{"compound": "Ni₂PAs", "space_group": "No. 187", "system": "(0001) plane strained biaxially by +1%", "method": "PET-OMAD-S (machine-learned potential)", "minimum optical phonon frequency ω_min at the Γ point (imaginary modes negative) [cm⁻¹]": 122.5}
{"compound": "SnBi₂Te₄", "space_group": "No. 119", "method": "DFT (PBE)", "formation enthalpy [eV/atom]": -0.1, "lab value": "SnBi2Te4 (R-3m): formation enthalpy -170.5 kJ/mol, or -0.2524 eV/atom (298 K, EMF)"}
{"compound": "Si₂TeO₃", "space_group": "No. 5", "method": "MACE-MPA-0 (machine-learned potential)", "remark": "without LO-TO splitting", "highest Γ-point phonon frequency [cm⁻¹]": 939}
{"compound": "hcp Cu", "method": "DFT (PBEsol)", "crystallographic density Dx [g/cm3]": 9.282, "⟨dNN⟩ [Å]": 2.524, "lattice parameter along the a axis [Å]": 2.524, "c-axis lattice parameter [Å]": 4.121, "Cu-site bond length averaged over the 12 nearest neighbours [Å]": 2.524, "lab value": "Cu (Fm-3m): density 8933 kg/m³"}
{"compound": "Ga4AsP3", "space_group": "P-43m", "method": "PBE0@PBE", "theoretical minimum direct band gap [eV]": 2.579}
{"compound": "CuSbSe₂", "space_group": "No. 160", "method": "DFT (PBE)", "mean density of states in a window of roughly ±0.2 eV centred on EF [states/eV per atom]": 0.394, "Fermi-surface average of vF [10⁵ m/s]": 3.312}
{"compound": "Hg₂SbI", "space_group": "No. 156", "system": "at the lattice parameters of Hg₂AsI", "method": "DFT (PBEsol)", "mean density of states in a window of roughly ±0.2 eV centred on EF [states/eV per atom]": 0.390, "Fermi-surface average of vF [10⁵ m/s]": 7.144}
{"compound": "RhSb₃", "space_group": "No. 204", "method": "DFT (PBEsol)", "lattice parameter along the a axis [Å]": 9.248, "crystallographic density Dx [g/cm3]": 7.864, "⟨dNN⟩ [Å]": 2.608, "lab value": "a = 9.232 Å (CoAs3 type), density 7.9 g/cm³ (skutterudite, 298 K, X-ray density)"}
{"compound": "CaH₂", "space_group": "No. 136", "method": "DFT (PBE)", "remark": "doubtful: it includes the strain energy of another functional's geometry", "relative energy E_rel (reference: Pnma structure) [meV/atom]": 119.3}
{"compound": "hexagonal La₂O₃", "space_group": "No. 164", "method": "DFT (PBEsol)", "minimum optical phonon frequency ω_min at the Γ point (imaginary modes negative) [cm⁻¹]": 103.9, "average high-frequency dielectric constant": 4.873, "long-wavelength index of refraction (isotropic average)": 2.207, "extraordinary minus ordinary refractive index": -0.016, "lab value": "electronic permittivity 4 (refractive index squared), refractive index 1.89 (at 2000 nm)"}
{"compound": "H₂MnO₂", "space_group": "No. 12", "method": "rVV10", "largest on-site spin moment [μB]": 4.168, "lab value": "H2MnO2 (trigonal, P-3m1): ordered moment 4.9 μB (for Mn, 4.2 K)"}
{"compound": "AlN", "space_group": "No. 194", "method": "HSE06@PBE", "theoretical bandgap [eV]": 2.9, "lab value": "AlN (P63mc): band gap 6.23 eV (300 K)"}
{"compound": "CdSiMoO₆", "space_group": "No. 149", "system": "uniaxially strained by +1.2% along [1-100]", "method": "DFT (PBEsol)", "strain energy [meV/atom]": 0.915, "σ (uniaxial, tension positive) [GPa]": 2.293}
{"compound": "spinel Mg₂SiO₄", "method": "HSE06+D3(BJ)", "theoretical minimum direct band gap [eV]": 6.624, "lab value": "Mg2SiO4 (forsterite, Pnma): band gap 8.7 eV (300 K, normal-incidence specular reflectance)"}
{"compound": "HfSe₂", "space_group": "No. 205", "method": "PBE+D3(BJ)", "Debye temperature ΘD from the average sound velocity [K]": 235.8}
{"compound": "TlGaS₂", "system": "ultrathin sheet", "method": "PET-OMAD-S (machine-learned potential)", "remark": "without LO-TO splitting", "highest Γ-point phonon frequency [cm⁻¹]": 308}
{"compound": "Ga₃AlN₄", "space_group": "No. 156", "system": "(0001) plane strained biaxially by +2%", "method": "PET-MAD-S 1.6 (machine-learned potential)", "strain energy [meV/atom]": 11.68, "avg. in-plane stress (+ = tension) [GPa]": 8.157}
{"compound": "AgCrS₂", "space_group": "No. 12", "system": "+2.4% biaxial (001) strain at constant perpendicular cell length", "method": "MACE-MPA-0 (machine-learned potential)", "remark": "doubtful", "strain energy [meV/atom]": 14.36, "avg. in-plane stress (+ = tension) [GPa]": 4.265}
{"compound": "Pt₃NiSi₄", "space_group": "No. 6", "method": "SevenNet-0 (machine-learned potential)", "B0 [GPa]": 163}
{"compound": "Mn₂OS", "space_group": "No. 166", "system": "ferromagnetic configuration", "method": "DFT (PBEsol)", "mean density of states in a window of roughly ±0.4 eV centred on EF [states/eV per atom]": 0.566, "DOS spin polarization near EF [%]": -3.67, "largest on-site spin moment [μB]": 3.775}
{"compound": "A15 Mo3Al", "space_group": "Pm-3n", "system": "+1.2% biaxial strain in the (001) plane", "method": "DFT (PBE)", "mean density of states in a window of roughly ±0.2 eV centred on EF [states/eV per atom]": 0.460}
{"compound": "Ag₂Mn₂OF₆", "space_group": "No. 227", "method": "PBE+U", "largest on-site spin moment [μB]": 4.430}
{"compound": "CdMgF4", "space_group": "Cmmm", "method": "DFT (PBEsol)", "B0 [GPa]": 93}
{"compound": "GaSb", "space_group": "No. 63", "system": "at 2 gigapascals", "method": "r2SCAN meta-GGA", "mean density of states in a window of roughly ±0.2 eV centred on EF [states/eV per atom]": 0.368, "Fermi-surface average of vF [10⁵ m/s]": 9.586, "enthalpy relative to the R-3m phase [meV/atom]": -278.5}
{"compound": "Sr₃MgO₄", "space_group": "No. 123", "system": "at the lattice parameters of Ca₃MgO₄", "method": "HSE03", "theoretical bandgap [eV]": 3.9}
{"compound": "1T-TaSe₂", "space_group": "No. 164", "method": "optB88-vdW", "volume [A^3/atom]": 23, "lab value": "TaSe2 (P63/mmc): volume 21.67 Å³/atom (diffraction)"}
{"compound": "Sc₃AlN₄", "space_group": "No. 215", "system": "uniaxially strained by +0.75% along [110]", "method": "DFT (PBEsol)", "remark": "without LO-TO splitting", "highest Γ-point phonon frequency [cm⁻¹]": 627}
{"compound": "Cu₃O₂Se", "space_group": "No. 187", "system": "at 5 gigapascals", "method": "DFT (PBEsol)", "volumetric strain [%]": -4.031}
{"compound": "Li₅Co₅B₂", "space_group": "No. 216", "method": "DFT (PBE)", "lattice parameter along the a axis [Å]": 10.04}
{"compound": "CoFe₂Ni", "space_group": "No. 123", "method": "DFT (PBE)", "mean density of states in a window of roughly ±0.2 eV centred on EF [states/eV per atom]": 0.992, "DOS spin polarization near EF [%]": -66.75, "largest on-site spin moment [μB]": 2.606}
{"compound": "TiHfCN", "space_group": "No. 123", "system": "(001) plane strained biaxially by +1%", "method": "DFT (PBE)", "minimum optical phonon frequency ω_min at the Γ point (imaginary modes negative) [cm⁻¹]": 204.7}
{"compound": "ZrVN₂", "space_group": "No. 187", "method": "DFT (PBEsol)", "theoretical bandgap [eV]": 0.0}